Compound & Space group & System & Method & Remark & Result \\
\hline
Zn$_3$O$_5$C & P$\bar{6}$2m & ISPIN = 1 & r2SCAN+rVV10 & - & volume per atom 12 Å³ per atom \\
Sn$_6$HgRh$_5$ & P4/mmm & - & DFT (r2SCAN) & - & volumetric mass density 10.48 g/cm3; formation energy with respect to competing phases 191 meV atom⁻¹; cohesive energy 4.17 eV per atom; DOS at E$_F$ 0.54 per eV per atom \\
HgTi$_3$C$_2$ & P6$_3$/mmc & - & DFT (r2SCAN) & - & modulus of rigidity (G) 101 GPa; modulus of elasticity 251 GPa \\
Sr5Y2Pd17 & Cmm2 & - & DFT (r2SCAN) & - & total magnetic moment per atom 0.0 μB per atom \\
Ga$_2$Ru$_3$As$_5$ & I$\bar{4}$3m & - & r2SCAN+rVV10 & - & volumetric mass density 8.40 g/cm3; formation energy with respect to competing phases 128 meV atom⁻¹; cohesive energy 4.48 eV per atom \\
L12 triiron aluminide(111) surface & - & - & DFT (r2SCAN) & - & E$_{vac}$ − E$_F$ 4.8 eV \\
PtHf$_6$C$_4$Cl$_3$ & C2/m & - & DFT (r2SCAN) & - & bulk modulus B 84 GPa \\
Na$_2$PbO$_6$H$_6$ & R$\bar{3}$ & - & r2SCAN+rVV10 & - & bulk modulus B 36 GPa \\
RuBaO$_4$ & P2$_1$/c & - & a learned potential, on slabs that it relaxed and DFT didn't & - & mean surface energy γ of the equilibrium morphology (slabs relaxed by ML force field, not by DFT) 0.42 J/m2; relative area of the predominant {hkl} family on the equilibrium crystal shape (ECS), from MLIP-optimized slabs without DFT reoptimization 37 %; equilibrium morphology flatness from MLFF-optimised slabs without DFT re-optimisation 1.01; Wulff shape elongation (MLIP-relaxed slabs, no DFT relaxation) 1.31; equilibrium morphology sphericity (slabs optimised by ML potential, not by DFT) 0.90 \\
wurtzite aluminium antimonide & - & Be atom occupying an Al lattice site (BeAl) & a hydrogen-like model (on r2SCAN's band mass) & a hydrogen-like estimate & acceptor ionization energy ΔE$_A$ from the valence band edge 0.05 eV; trap depth of the deepest defect level, relative to the nearest band edge 0.05 eV \\
Ga$_2$NiSe$_4$ & P$\bar{3}$m1 & - & r2SCAN+rVV10 & - & total magnetic moment per atom 0.0 μB per atom \\
W$_4$O$_{11}$ & P2/m & - & DFT (r2SCAN) & - & volumetric mass density 7.14 g/cm3; formation energy with respect to competing phases 38 meV atom⁻¹; cohesive energy 6.48 eV per atom; DOS at E$_F$ 0.25 per eV per atom \\
PbPd$_3$Fe & I4/mmm & - & DFT (r2SCAN) & - & volumetric mass density 11.40 g/cm3; formation energy with respect to competing phases 45 meV atom⁻¹; cohesive energy 4.15 eV per atom; DOS at E$_F$ 0.50 per eV per atom \\
boron monoarsenide & P6$_3$mc & interstitial H atom (H$_{i}$) & the study of a defect (r2SCAN, against HSE06's band edges) & - & formation energy of the defect with the Fermi level at mid-gap, under growth conditions that favour it 2.70 eV \\
InBaI$_3$ & Pnma & - & an estimate of Ce³⁺'s light (PBEsol ΔSCF and a learned potential's force constants) & - & predicted Stokes shift ΔS of the Ce³⁺ activator 0.28 eV; predicted full width at half maximum of each of the two Ce³⁺ emission sub-bands at 300 K 200 meV \\
Al$_4$YN$_5$ & P6$_3$mc & neutral N monovacancy (VN) & DFT (r2SCAN) & - & total magnetic moment change ΔM upon vacancy formation 1 Bohr magnetons \\
Sc$_3$C$_2$(010) surface & Fddd & - & DFT-PBEsol & - & E$_{vac}$ − E$_F$ 3.4 eV \\
BaYCuTe3 & Cmcm & - & DFT (r2SCAN) & - & volumetric mass density 5.89 g/cm3; formation energy with respect to competing phases -29 meV atom⁻¹; cohesive energy 4.29 eV per atom \\
CrRu3 & P63/mmc & - & DFT (r2SCAN) & - & volume per atom 13 Å³ per atom \\
PtPd$_3$As$_8$ & R$\bar{3}$ & - & r2SCAN+rVV10 & - & bulk modulus B 135 GPa \\
WMgRbN$_3$(201) surface & Cmcm & - & r2SCAN+rVV10 & - & surface energy per unit area 1.1 J/m2 \\
MgPd & P4/mmm & - & DFT (r2SCAN) & - & enthalpy of formation -0.7 eV per atom \\
CoFeMn(110) surface & P2$_1$/m & - & DFT (r2SCAN) & - & surface energy per unit area 2.4 J/m2 \\
Zr15WO9N16 & R3 & (3-1-21) surface & DFT (r2SCAN) & may be polar & surface energy per unit area 1.8 J/m2 \\